Formula	Symmetry	System	Method	Remark	Result	lab value
RbScO₂	P6₃/mmc	at p = 6 GPa	r²SCAN	-	V/N 14 Å3/atom	RbScO2 (P63/mmc) at ambient pressure: volume 14.63 Å³/atom (diffraction)
Zn₄SSe₂Te	I4̄2m	-	r²SCAN	without LO-TO splitting	highest optical phonon frequency at Γ 292 cm^-1	-
HgHBr	P1	-	HSE06	-	theoretical VBM–CBM gap 2.7 eV	-
Sc2LaAl9	R-3m	-	OFR2	doubtful: it includes the strain energy of another functional's geometry	E_form -0.4 eV atom⁻¹	-
Al₂C₃N₆	R3̄c	-	PBEsol	-	c13 47.57 GPa; c33 547.2 GPa; c44 30.21 GPa; Poisson's ratio (Voigt–Reuss–Hill average) 0.279; longitudinal wave velocity of the polycrystalline aggregate 8.520 km/s; v_t (polycrystal) 4.718 km/s	-
TaMn4Pt	F-43m	-	HSE06	-	density of states N(E) averaged over approximately E_F ± 0.2 eV 0.524 states/eV per atom	-
V2Tl	I4/mmm	-	MACE-MPA-0 (machine-learned potential)	without LO-TO splitting	highest optical phonon frequency at Γ 216 cm^-1	-
In5P4Sb	Cm	-	GFN1-xTB (tight binding)	-	V/N 28 Å3/atom	-